PBEsol predicts that BiK2O6Ta (Amm2, no. 38) has a formation enthalpy of -1.95 eV per atom.
PBEsol gives beta-Li3Sb (-2.4% equibiaxial strain in (111)) an average volume per atom of 16.4 Å3/atom. Experiment gives unstrained Li3Sb (Fm-3m) a volume of 17.75 Å³/atom (diffraction).
mBJ predicts that cubic perovskite CaO3Sn (remark: doubtful) has a m_h* (harmonic average over directions) of 1.276 m_e.
PBEsol predicts that NbO5Ta (P21/m, no. 11) (applied [001]–[010] shear of +2.25%) (remark: doubtful) has a m_h* (harmonic average over directions) of 2.329 m_e.
HSE06@PBE predicts that NbO6Pb2Sb (Pmm2, no. 25) has a computed band gap of 1.36 eV.
LAK gives CuNi (Pm-3m, no. 221) a computed band gap of 0.00 eV.
AM05 predicts that Si7Sn (P-43m, no. 215) (remark: doubtful: the gap is so narrow that the bands may be crossed or inverted) has a computed band gap of 0.11 eV.
PBE gives a 2D slab of Cl6CrTi a largest atomic spin magnetic moment of 2.957 μB.
PBE gives Cd4Se3Te (P3m1, no. 156) (-1.2% equibiaxial strain in (0001)) (remark: doubtful: the gap is so narrow that the bands may be crossed or inverted) a computed lowest direct band-gap energy E_dir of 0.027 eV.
PBE0 predicts that Sn2SeTe (Amm2) (remark: doubtful) has a computed lowest direct band-gap energy E_dir of 1.244 eV.
PBEsol gives 4H-CGe (P63mc, no. 186) (+2% equibiaxial strain in (0001)) an electron band mass of 0.36 m_e.
r²SCAN predicts that AlRu5Ta2Ti2 (Amm2, no. 38) (uniaxial strain ε = -2% along [001]) has a cell parameter a of 3.121 Å, a b lattice parameter of 4.400 Å, a lattice parameter c of 21.37 Å, a calculated density of 11.20 g/cm3, an average nearest-neighbor distance of 2.621 Å and a minimum distance from Ru to its nearest neighbors of 2.585 Å.
PBE predicts that insizwaite (Bi2Pt) has an average volume per atom of 27.0 Å3/atom. Experimentally, Bi2Pt (Pa-3) has a volume of 25.08 Å³/atom (diffraction).
PBE+D3(BJ) gives GaIn3SSe3 (P3m1, no. 156) an average volume per atom of 27.2 Å3/atom.
r²SCAN gives CaGe2HfMg (Cmmm, no. 65) an electronic density of states near the Fermi level (within about 0.2 eV) of 0.223 states/eV per atom.
PBE predicts that HfIr2NiSi4 (Pm, no. 6) has a cell parameter a of 5.007 Å, a b lattice parameter of 3.760 Å, a lattice parameter c of 6.371 Å, a calculated density of 10.32 g/cm3, an average nearest-neighbor distance of 2.389 Å and a β angle of the conventional unit cell of 99.92 degrees.
PBEsol predicts that CuMgP (Pnma, no. 62) has an average volume per atom of 14.5 Å3/atom.
SevenNet-0 (machine-learned potential) gives Mo3Nb (P-1, no. 2) a formation enthalpy of -0.13 eV per atom.
PBEsol predicts that AsClTa (R3m, no. 160) (at a pressure of 0.5 GPa) has a computed band gap of 0.00 eV.
HSE06@PBE gives a 2D slab of MoS2Se2W (isotropic in-plane strain of +0.75%) a computed lowest direct band-gap energy E_dir of 1.928 eV.
r²SCAN gives GeSi3Ti4 (Fmmm, no. 69) (+2.4% [001] uniaxial strain, lateral dimensions fixed) an electronic density of states near the Fermi level (within about 0.2 eV) of 0.569 states/eV per atom, an elastic strain energy of 2.795 meV/atom and a tension-positive uniaxial stress of 2.697 GPa.
PBE gives a 2D slab of C (isotropic in-plane strain of -0.5%) (remark: doubtful: it includes the strain energy of another functional's geometry) an elastic strain energy of 4.720 meV/atom.
LDA predicts that BiSbS3 (C2) (remark: doubtful: it relaxed to a cell whose proportions differ from the given one's by over 8%) has a formation enthalpy of -0.38 eV per atom.
PBEsol predicts that AsK3 (Fm-3m, no. 225) (+1% equibiaxial strain in (110)) has an elastic strain energy of 0.647 meV/atom and an average in-plane normal stress (+ tensile, − compressive) of 0.337 GPa.